Simulation summary

Compound; Space group; expt.; Functional; Result
NiRu3Al4; No. 47; -; DFT (r2SCAN); "plasma frequency 5.4 eV; RMS Fermi speed 0.53 ×10⁶ m/s; DOS at EF summed over both spin channels 0.51 per eV per atom; electron-phonon interaction constant λel-ph 0.24; transport EPC parameter 0.25; λtr-weighted median phonon energy 21 meV"
YNiAl4; No. 63; -; DFT (r2SCAN); "plasma frequency along the a axis 5.2 eV; plasma frequency along the b axis 2.9 eV; c-axis plasma frequency 4.7 eV"
LaRuRhGa2; No. 119; -; DFT (r2SCAN); "plasma frequency along the a axis 2.3 eV; c-axis plasma frequency 2.7 eV"
Cu4Al; No. 198; -; DFT (r2SCAN); "plasma frequency 3.9 eV; RMS Fermi speed 0.54 ×10⁶ m/s; Allen–Dynes logarithmically averaged phonon energy 16 meV; Allen–Dynes root-mean-square phonon frequency ω2 21 meV; EPC constant λ × second moment of the phonon energy ⟨ω²⟩ 93 meV²; phonon energy at 50% of the integrated e-ph coupling strength λ 16 meV"
Sc2Ir5P2; No. 123; -; PBEsol + SOC; "plasma frequency along the a axis 3.3 eV; c-axis plasma frequency 2.8 eV"
NiAs-type TiAs; P63/mmc; -; DFT (r2SCAN); "plasma frequency along the a axis 3.0 eV; c-axis plasma frequency 4.3 eV"
tin monophosphide; No. 107; -; PBEsol + SOC; "plasma frequency 7.5 eV; RMS Fermi speed 1.34 ×10⁶ m/s; DOS at EF summed over both spin channels 0.26 per eV per atom; electron-phonon interaction constant λel-ph 0.36; transport EPC parameter 0.39; λtr-weighted median phonon energy 26 meV"
La2Ru3RhGe4; No. 115; -; DFT (r2SCAN); "plasma frequency along the a axis 3.0 eV; c-axis plasma frequency 4.7 eV"
YNi3Al9; No. 155; -; DFT (r2SCAN); "plasma frequency 3.4 eV; RMS Fermi speed 0.65 ×10⁶ m/s; Allen–Dynes logarithmically averaged phonon energy 26 meV; Allen–Dynes root-mean-square phonon frequency ω2 31 meV; EPC constant λ × second moment of the phonon energy ⟨ω²⟩ 130 meV²; phonon energy at 50% of the integrated e-ph coupling strength λ 27 meV"
La5BiTe4; I4/mmm; -; DFT (r2SCAN); "plasma frequency 4.2 eV; RMS Fermi speed 0.63 ×10⁶ m/s; Allen–Dynes logarithmically averaged phonon energy 9.4 meV; Allen–Dynes root-mean-square phonon frequency ω2 11 meV; EPC constant λ × second moment of the phonon energy ⟨ω²⟩ 41 meV²; phonon energy at 50% of the integrated e-ph coupling strength λ 9.4 meV"
YRh4Ge6; No. 121; -; DFT (r2SCAN); "plasma frequency 3.0 eV; RMS Fermi speed 0.44 ×10⁶ m/s; DOS at EF summed over both spin channels 0.30 per eV per atom; electron-phonon interaction constant λel-ph 0.55; transport EPC parameter 0.51; λtr-weighted median phonon energy 13 meV"
ZrRuSb; F-43m; -; PBEsol + SOC; "plasma frequency 4.0 eV; RMS Fermi speed 0.30 ×10⁶ m/s; Allen–Dynes logarithmically averaged phonon energy 15 meV; Allen–Dynes root-mean-square phonon frequency ω2 17 meV; EPC constant λ × second moment of the phonon energy ⟨ω²⟩ 240 meV²; phonon energy at 50% of the integrated e-ph coupling strength λ 18 meV"
LaZnSn; P63/mmc; -; DFT (r2SCAN); "plasma frequency 1.5 eV; RMS Fermi speed 0.40 ×10⁶ m/s; DOS at EF summed over both spin channels 0.15 per eV per atom; electron-phonon interaction constant λel-ph 0.11; transport EPC parameter 0.11; λtr-weighted median phonon energy 13 meV"
zirconium silicon selenide; No. 129; -; DFT (r2SCAN); "plasma frequency along the a axis 2.4 eV; c-axis plasma frequency 1.2 eV"
NiSi2; Fm-3m; plasma energy 4.6 eV; DFT (r2SCAN); "plasma frequency 5.4 eV; RMS Fermi speed 0.73 ×10⁶ m/s; Allen–Dynes logarithmically averaged phonon energy 20 meV; Allen–Dynes root-mean-square phonon frequency ω2 28 meV; EPC constant λ × second moment of the phonon energy ⟨ω²⟩ 210 meV²; phonon energy at 50% of the integrated e-ph coupling strength λ 20 meV"
MnCoSi; No. 189; -; DFT-PBEsol; "ωp for majority-spin electrons 2.5 eV; majority-spin electronic density of states N_↑(EF) 0.32 per eV per atom; λ (majority spin) 0.38; λtr (majority spin) 0.41; minority-spin plasma energy 1.9 eV; minority-spin density of states at the Fermi level 0.44 per eV per atom"